Simulation summary

We ran DFT-PBE on YSc2GaN4 (R3m, rhombohedral) and found that its mean atomic volume is 11.8 A^3/atom.
When InGaAlP3 (Imm2) is calculated with GW (G0W0 from PBE), the calculated energy gap is 2.15 eV.
When CsCl-type NiMn (+2% biaxial strain in the (001) plane) is calculated with PET-OMat-S (machine-learned potential) (remark: without LO-TO splitting), the highest phonon wavenumber at q = 0 (without LO–TO splitting) is 238 cm⁻¹.
As measured, unstrained BaTiO3 (R3m) has a volume of 12.84 Å³/atom (diffraction). When rhombohedral BaTiO3 (R3m) (-1.6% biaxial strain in the (0001) plane) is calculated with rigid-ion Morse (force field) (remark: doubtful), the mean atomic volume is 12.5 A^3/atom.
In the lab, SnO2 (P42/mnm) at ambient pressure shows a volume of 11.91 Å³/atom (diffraction). When stannic oxide (P6_222, hexagonal) (at 4 GPa) is calculated with DFT-r2SCAN, the mean atomic volume is 21.0 A^3/atom.
When Li4Ag2ZnGa (R3m, rhombohedral) is calculated with MACE-MPA-0 (machine-learned potential), the wavenumber of the lowest-lying optical phonon at the Brillouin zone centre (negative if imaginary) is 62.52 cm⁻¹.
We ran PET-OMat-S (machine-learned potential) on V2GeO4F2 (Pnma, orthorhombic) (+2% biaxial strain in the (100) plane, other dimensions held) and found that its ΔE vs. the undeformed cell is 6.108 meV per atom and its average of the two in-plane principal stresses (tension taken as positive) is 3.942 GPa.
When Ge4SSe2Te (Pm, monoclinic) (-1% biaxial strain in the (001) plane) is calculated with rev-vdW-DF2, the effective mass of electrons is 0.27 m_e.
When Li16Ta2P8O (R-3, rhombohedral) is calculated with WC, the effective mass of electrons is 0.51 m_e.
When GaAlTe3 (Cm, monoclinic) is calculated with WC (remark: doubtful: the gap is so narrow that the bands may be inverted), the hole eff. mass (directional harmonic avg.) is 0.471 m_e.
When Ta2S5 (Cmmm) is calculated with SevenNet-0 (machine-learned potential), the mean atomic volume is 24.9 A^3/atom.
When NiAuAg6In4 (Cm) (+1% biaxial strain in the (010) plane) is calculated with DFT-r2SCAN, the mean atomic volume is 18.4 A^3/atom.
We ran DFT-PBE on HfTiVN3 (P3m1, trigonal) (+0.8% biaxial strain in the (11-20) plane) (remark: doubtful) and found that its DOS within ~0.2 eV of EF is 0.522 states/eV per atom, its ΔE vs. the undeformed cell is 2.052 meV per atom and its average of the two in-plane principal stresses (tension taken as positive) is 4.119 GPa.
In experiments on unstrained SiO2 (P63/mmc), the volume is 15.23 Å³/atom (diffraction). We ran DFT-r2SCAN on β-tridymite SiO2 (P63/mmc) (-1.6% biaxial strain in the (10-10) plane) and found that its mean atomic volume is 16.6 A^3/atom.
We ran r2SCAN+D3(BJ) on Al4PN3 (P-43m, cubic) and found that its bulk modulus B is 167 GPa.
Measurements on unstrained GaN (P63mc) find a volume of 11.52 Å³/atom (diffraction). When wurtzite gallium(III) nitride (P6_3mc, hexagonal) (+2% biaxial strain in the (0001) plane) is calculated with DFT (LDA), the mean atomic volume is 11.5 A^3/atom.
Experimentally, unstrained FeAsS (P21/c) has a band gap of 0.78 eV. We ran AM05 on arsenopyrite (iron sulfarsenide) (-2.25% biaxial strain in the (001) plane) and found that its calculated minimum direct band gap is 0.952 eV.
When Cu3Au-type NbIr3 (at 7.5 GPa) is calculated with PET-OMAD-S (machine-learned potential), the bulk modulus B is 336 GPa.
We ran optB88-vdW on Ni2AsSb (P-6m2) (at 6 GPa) and found that its DOS within ~0.2 eV of EF is 0.544 states/eV per atom and its average vF is 5.724 10⁵ m/s.
We ran rSCAN on CaCu5-type LaCo5 and found that its calculated energy gap is 0.00 eV.
When BaWSb2 (I4/mmm) is calculated with RPBE, the DOS within ~0.2 eV of EF is 0.465 states/eV per atom.
When zincblende magnesium selenide is calculated with r2SCAN+D4, the Poisson's ratio νH in the Hill approximation is 0.345, the polycrystalline longitudinal sound velocity is 4.760 km s⁻¹, the aggregate shear-wave velocity VS is 2.315 km s⁻¹ and the Debye temperature from elastic constants is 261.6 K.
We ran revTPSS on Sn2HfSiO8 (Cmm2) and found that its calculated minimum direct band gap is 2.205 eV.
Experiment gives unstrained Ti3Al (P63/mmc) a volume of 16.72 Å³/atom (300 K, diffraction). When trititanium aluminide (P6_3/mmc, hexagonal) (-0.5% uniaxial strain along [0001]) is calculated with DFT-r2SCAN, the mean atomic volume is 16.5 A^3/atom.